formula; space group; case; functional; remark; result; observed
trigonal InGa₂ScN₄; P3m1; -1% uniaxial deformation along [0001]; PBEsol; -; calculated E_gap 1.15 eV; -
hexagonal CaGa₂; P6₃/mmc; (0001) in-plane biaxial strain of +1%; PBEsol; -; calculated E_gap 0.00 eV; -
Mo; Im-3m; -; PBEsol; -; C44 110.0 GPa; C44 109.2 GPa (bcc, 298 K)
monoclinic MgCd₂ZnO₄; Cm; -0.75% uniaxial deformation along [100]; PBEsol; -; "longest Mg bond length in the first coordination shell 2.042 Å; avg. transverse strain εT 0.310 %"; -
monoclinic ordered AlAs₀.₂₅Sb₀.₇₅; Cm; (010) in-plane biaxial strain of +0.75%; PBEsol; -; calculated minimum direct energy gap 0.692 eV; -
MgZn3O4; R3m; +3% uniaxial strain along [1-100]; PBEsol; -; mean atomic volume 11.9 A^3/atom; -
trigonal Pb₅SiC₂; P3m1; (0001) in-plane biaxial strain of -0.75%; SevenNet-0 (machine-learned potential); -; mean atomic volume 24.0 A^3/atom; -
trigonal ordered Ge₀.₂Si₀.₈C; P3m1; -; PBE; -; "density 3.730 g/cm³; average nearest-neighbor distance 1.907 Å; unit-cell parameter a 3.134 Å; c 12.82 Å; average Ge-site bond length (4 nearest neighbors) 1.964 Å"; -
BeCdSSe; R3m; -; LDA; -; effective mass of electrons 0.18 m_0; -
VTe2; -; sheet; HSE06; -; largest atomic spin magnetic moment 1.794 μ_B; -
monoclinic Pt₂Ni₂SiGe₃; Pm; (001) in-plane biaxial strain of -2%; PBEsol; -; mean atomic volume 14.1 A^3/atom; -
tetragonal ordered Ge₀.₂₅Si₀.₇₅; P4̄m2; -; HSE06@PBE; -; calculated E_gap 0.92 eV; -
rhombohedral Sb; R3̄m; (0001) in-plane biaxial strain of +2%; MACE-MPA-0 (machine-learned potential); -; mean atomic volume 32.9 A^3/atom; unstrained Sb (R-3m): volume 30.20 Å³/atom (diffraction)
orthorhombic Ca₃Ga₈; Immm; (001) in-plane biaxial strain of +1%; PET-OMat-S (machine-learned potential); -; "energy relative to the unstrained structure 1.249 meV atom⁻¹; mean in-plane stress σ∥ (positive = tensile) 0.902 GPa"; -
SnSi3; P-4m2; -; GW (G₀W₀@PBEsol); -; calculated minimum direct energy gap 0.884 eV; -
cubic LaSn₃; Pm3̄m; with the lattice vectors of LaPb₃; PBE; -; bulk modulus K 34 GPa; unstrained LaSn3 (Pm-3m): bulk modulus 51.5 GPa (295 K, from elastic constants of the neutron phonon dispersion)
orthorhombic Pb₂SbVO₆; Pmm2; -; revPBE; doubtful: it includes the strain energy of another functional's geometry; E_f -1.30 eV/atom; -
rhombohedral Bi₂RuFeO₆; R3; -; HSEsol; doubtful; largest atomic spin magnetic moment 4.128 μ_B; -
monoclinic NiP₂; -; under biaxial strain of +1.6% in the (100) plane, other dimensions fixed; PBEsol; doubtful: the k-points may have missed a band edge, or a crossing of bands; effective mass of electrons 0.85 m_0; -
trigonal TaVN₂; P3m1; -; PET-MAD-S 1.6 (machine-learned potential); -; bulk modulus K 243 GPa; -
rhombohedral Sn₂Ge₃Se₃Te₂; R3m; +1.2% uniaxial deformation along [010]; PBEsol; -; "energy relative to the unstrained structure 0.749 meV atom⁻¹; applied uniaxial stress (σ > 0 for tension) 0.806 GPa"; -
Ti2HfCN2; Imm2; +1% uniaxial strain along [100], other dimensions held; PET-OMAD-S (machine-learned potential); -; "energy relative to the unstrained structure 1.538 meV atom⁻¹; applied uniaxial stress (σ > 0 for tension) 4.785 GPa"; -
TlCaBr3; Pm-3m; on the lattice of CsCaBr3; LDA; -; effective mass of electrons 0.48 m_0; -
orthorhombic ordered Mg₀.₇₅Zn₀.₂₅O; Cmmm; -; HSE06; doubtful: it includes the strain energy of another functional's geometry; energy relative to the C2/m ordering with 42% unlike pairs 0.627 meV atom⁻¹; -
InSb3S6; R3m; -; vdW-DF-C09; -; orientationally averaged effective hole mass (harmonic average) 0.739 m_0; -
SrHfO3; Pnma; -; PBE0@PBE; -; calculated E_gap 6.79 eV; SrHfO3 (Pnma): band gap 6.1 eV (film, spectroscopic ellipsometry)
orthorhombic CrTiZrN₃; Imm2; (001) in-plane biaxial strain of -1%; PBE; -; "unit-cell parameter a 3.043 Å; b 4.352 Å; c 9.229 Å; density 6.334 g/cm³; average nearest-neighbor distance 2.100 Å; shortest Cr–neighbor distance in the first coordination shell 2.063 Å"; -
Sn3GeSi2N8; Pm; +0.8% biaxial strain in the (010) plane; PBE0@PBE; -; calculated minimum direct energy gap 3.029 eV; -
MoVTe4; P-6m2; +1.5% biaxial strain in the (0001) plane, other dimensions held; r2SCAN; -; "density of electronic states g(E) within roughly 0.2 eV on either side of the Fermi level 0.153 states/eV per atom; spin polarisation near the Fermi level 53.97 %; largest atomic spin magnetic moment 1.278 μ_B"; -
orthorhombic Sb₂Se₃; Pnma; +3% uniaxial deformation along [010]; PBE+D3(BJ); -; "energy relative to the unstrained structure 4.464 meV atom⁻¹; applied uniaxial stress (σ > 0 for tension) 1.796 GPa"; -
FePt; Pm-3m; -; MACE-MPA-0 (machine-learned potential); not the ground state; E_f -0.07 eV/atom; FePt (P4/mmm): formation enthalpy -45.9 kJ/mol (give or take 0.02)
monoclinic MgZn₆O₇; Cm; (001) in-plane biaxial strain of +1%; rigid-ion Morse (force field); -; "energy relative to the unstrained structure 0.849 meV atom⁻¹; mean in-plane stress σ∥ (positive = tensile) 1.138 GPa"; -